DFT results

HfPtSi (space group Pnma), biaxial ε∥ = +2%, (001) plane / PBEsol / average volume per atom: 16.2 Å3/atom [measured: unstrained HfPtSi (Pnma): volume = 15.91 Å³/atom (diffraction)]
AgLi2CuS2 (space group P-6m2) / PBEsol / theoretical VBM–CBM gap: 0.21 eV
CdSn3O4, sheet / WC (remark: doubtful) / electron affinity χ: 3.02 eV
zinc tin antimonide (space group P-4m2) / r2SCAN+SOC / softest optical mode frequency at q = 0 (negative if unstable): 47.68 cm^-1
lanthanum niobate (space group P-4m2) / PBEsol (remark: doubtful) / effective mass of electrons: 0.65 m_0
CoFe (space group Cmmm), uniaxially strained by -0.5% along [001] / vdW-DF / magnetic moment: 2.13 μ_B/atom [measured: CoFe (Pm-3m): net moment = 2.42 μB/atom (at room temperature, by vibrating sample magnetometry, on an annealed powder)]
WTiTe4 (space group Cm) / r2SCAN (remark: doubtful: it includes the strain energy of another functional's geometry) / enthalpy of formation: -0.33 eV atom⁻¹
LaZnSn (space group Ima2) / PBEsol / density of states within about 0.2 eV of the Fermi energy: 0.586 states/eV per atom
NiCo2Ag (space group P4/mmm) / LDA (VWN) / density of states within about 0.2 eV of the Fermi energy: 1.518 states/eV per atom / Fermi-surface average of vF: 2.361 10⁵ m/s / spin polarisation near the Fermi level: -79.57 % / maximum local spin moment: 1.750 μB
germanium carbide (space group Cm) / PBE (remark: doubtful) / density of states within about 0.2 eV of the Fermi energy: 0.230 states/eV per atom
R8 silicon (space group R-3) / LDA / average volume per atom: 17.4 Å3/atom [measured: Si (Fd-3m): volume = 20.02 Å³/atom (298 K, diffraction)]
Cs2AgAuCl6 (space group Fm-3m) / PBEsol / average volume per atom: 26.2 Å3/atom [measured: volume = 28.53 Å³/atom (diffraction)]